According to r2SCAN meta-GGA, Hg2OF2 (space group C2/m) has a volume per atom of 15.9 Å³/atom.
According to HSE06 hybrid DFT, Cs2BaF4 (space group Pbam) has a volume per atom of 26.4 Å³/atom.
At the r2SCAN+rVV10 level, BaZn2N2 (space group I4/mmm) shows a volume per atom of 14.4 Å³/atom.
According to r2SCAN meta-GGA, CeNi2 (space group Fd-3m) has a volume per atom of 15.1 Å³/atom. Measurements on it find a volume of 15.87 Å³/atom (diffraction).
At the r2SCAN+rVV10 level, PtSeS (space group Pc) shows a volume per atom of 20.9 Å³/atom.
At the r2SCAN+U level, Na2NiFeO4 (space group P2/c) shows a volume per atom of 10.2 Å³/atom.
At the r2SCAN+D4 level, Pt2TeCl6 (space group P-1) shows a volume per atom of 26.8 Å³/atom.
According to r2SCAN meta-GGA, ZrB (space group Cmcm) has a volume per atom of 13.5 Å³/atom.
At the r2SCAN meta-GGA level, Ra2PdWO6 (space group Fm-3m) shows a volume per atom of 14.7 Å³/atom.
According to DFT (PBE), ThUOs2B6 (space group P-6m2) has a volume per atom of 11.8 Å³/atom.
At the r2SCAN+U level, Li4CoO3(O2) (space group C2/m) shows a volume per atom of 7.9 Å³/atom.
According to r2SCAN+U, Mg2VO3 (space group C2/m) has a volume per atom of 9.6 Å³/atom.
According to r2SCAN meta-GGA, LaUTe4 (space group P4mm) has a volume per atom of 31.5 Å³/atom.
According to r2SCANh, KSnN (space group P6_3mc) has a volume per atom of 20.3 Å³/atom.
According to r2SCAN+rVV10, CsTlP2S6 (space group C2) has a volume per atom of 26.6 Å³/atom.
At the DFT-LDA level, AgCdI3 (space group Cc) shows a volume per atom of 34.8 Å³/atom.